{"compound": "BaPtSe6", "space_group": "P-1", "method": "r2SCAN", "remark": "doubtful", "static dielectric constant κ": 9.7}
{"compound": "NbAl", "space_group": "Fd-3m", "method": "r2SCAN", "remark": "without LO-TO splitting", "top zone-centre optical mode [1/cm]": 312}
{"compound": "Nb2Pd", "space_group": "P4/nmm", "method": "r2SCAN", "cell volume per atom [Å3/atom]": 17.0}
{"compound": "Ga3AlP2As2", "space_group": "Fmm2", "system": "+3.6% shear strain between [010] and [001]", "method": "DD-RSH-CAM", "calculated minimum vertical band gap [eV]": 1.969}
{"compound": "SrPtGeSi2", "space_group": "Fmm2", "method": "HSE06", "calculated energy gap [eV]": 0.00}
{"compound": "AlNi2", "space_group": "I4/mmm", "method": "HSE06", "cell volume per atom [Å3/atom]": 11.3}
{"compound": "AgIn2AsS2", "space_group": "I-4m2", "system": "at 2 GPa", "method": "PBEsol+D3", "lowest optical phonon frequency at Γ (imaginary shown as negative) [1/cm]": 28.17}
{"compound": "Pd3In", "space_group": "Pm-3m", "system": "+0.75% biaxial strain in the (111) plane", "method": "r2SCAN", "cell volume per atom [Å3/atom]": 16.1}
{"compound": "MoV2N", "space_group": "P4/nmm", "method": "AM05", "DOS near EF (about ±0.2 eV) [states/eV per atom]": 0.670}
{"compound": "In3Ga", "space_group": "Pm-3m", "method": "PBEsol", "bulk modulus K [GPa]": 48}
{"compound": "BaCuAl3", "space_group": "I4mm", "method": "PET-OMat-S (machine-learned potential)", "c44 [GPa]": 46.20, "Poisson's ratio (Voigt–Reuss–Hill average)": 0.251, "polycrystalline longitudinal sound velocity [km/s]": 4.721, "aggregate shear-wave velocity VS [km/s]": 2.723, "θD^el [K]": 320.2}
{"compound": "Sn2Cd3S2Te3", "space_group": "R-3m", "method": "PBEsol", "shear modulus (VRH average) [GPa]": 22.71, "VRH Young's modulus [GPa]": 60.40, "Poisson's ratio (Voigt–Reuss–Hill average)": 0.330, "polycrystalline longitudinal sound velocity [km/s]": 3.661, "aggregate shear-wave velocity VS [km/s]": 1.846, "θD^el [K]": 209.5}
{"compound": "Ta2AlC", "space_group": "R-3m", "method": "PBEsol", "remark": "without LO-TO splitting", "top zone-centre optical mode [1/cm]": 702}
{"compound": "Y3PdNiCuAl3", "space_group": "P-6", "method": "r2SCAN", "electron-phonon resistivity at 300 K [μΩ·cm]": 33.2}
{"compound": "PtSn3S8", "space_group": "R-3m", "method": "r2SCAN", "lowest optical phonon frequency at Γ (imaginary shown as negative) [1/cm]": 71.91, "mean κ_lat (T = 300 K) [W m-1 K-1]": 9.182, "lattice thermal conductivity κ⊥ (normal to c) at 300 K [W m-1 K-1]": 8.229, "phonon thermal conductivity along the c-axis at 300 K [W m-1 K-1]": 11.09, "average lattice thermal conductivity of the isotopically pure crystal at 300 K [W m-1 K-1]": 9.350}
{"compound": "RbAuS2", "space_group": "P4/mbm", "method": "r2SCAN+rVV10", "remark": "doubtful", "directionally averaged hole effective mass (harmonic mean) [m0]": 0.991}
{"compound": "zinc blende PbSe", "experiment": "PbSe (phase not stated): band gap = 0.27 eV (bulk)", "method": "N12-SX", "calculated energy gap [eV]": 1.15}
{"compound": "SnC2N2S2", "space_group": "P-1", "experiment": "optical gap = 3.37 eV (powder, diffuse reflectance)", "method": "optB88-vdW", "calculated minimum vertical band gap [eV]": 2.446}
{"compound": "Sr2Sn4Sb3As", "space_group": "Cm", "method": "PBEsol", "aggregate shear-wave velocity VS [km/s]": 2.166, "θD^el [K]": 228.8}
{"compound": "In2SbS", "space_group": "P4/mmm", "method": "HSE06", "calculated energy gap [eV]": 0.00}
{"compound": "ZrTi2TaN4", "space_group": "P2/m", "method": "HSE06", "remark": "doubtful: it includes the strain energy of another functional's geometry", "formation enthalpy [eV/atom]": -1.59}
{"compound": "V4Cr", "space_group": "I4/m", "method": "PET-OMat-S (machine-learned potential)", "cell volume per atom [Å3/atom]": 13.0}
{"compound": "Sc3Ti3W2Zn4", "space_group": "I4/mmm", "method": "PET-OMat-S (machine-learned potential)", "bulk modulus K [GPa]": 96}
{"compound": "SrZn2Cl5F", "space_group": "Cm", "method": "PBEsol", "remark": "doubtful: the cell and its end members may not have kept one structure", "enthalpy of mixing ΔH_mix from the C2/m end members SrZn2F6 and SrZn2Cl6 [meV atom⁻¹]": 27.34}
{"compound": "W2IrPt", "space_group": "Pmm2", "method": "r2SCAN+SOC", "DOS near EF (about ±0.2 eV) [states/eV per atom]": 0.454, "average vF [10⁵ m/s]": 5.520}
{"compound": "Sr2Sc2O5", "space_group": "P4/mmm", "system": "on the lattice of Ba2Sc2O5", "method": "B3LYP", "calculated energy gap [eV]": 3.75}
{"compound": "TaAu2", "space_group": "P6_3/mmc", "method": "r2SCAN", "cell volume per atom [Å3/atom]": 17.6}
{"compound": "SrZrSO6", "space_group": "P312", "method": "r2SCAN", "remark": "without LO-TO splitting", "top zone-centre optical mode [1/cm]": 753}
{"compound": "CaSnAs2", "space_group": "I-42d", "method": "r2SCAN+D3(BJ)-ATM", "formation enthalpy [eV/atom]": -0.62}
{"compound": "BaZn2GeAs", "space_group": "I4mm", "method": "HSE06", "cell volume per atom [Å3/atom]": 22.6}
{"compound": "Rb2SiF2Cl4", "space_group": "C2/m", "method": "PBEsol", "cell volume per atom [Å3/atom]": 24.6}
{"compound": "SbGa2NAs2", "space_group": "Imm2", "method": "r2SCAN", "D_calc [g cm⁻³]": 5.659, "nearest-neighbor distance averaged over all atoms [Å]": 2.282, "a [Å]": 3.694, "b-axis length [Å]": 4.119, "unit cell dimension c [Å]": 16.40, "average of the 2 shortest interatomic distances from the Sb site [Å]": 2.251}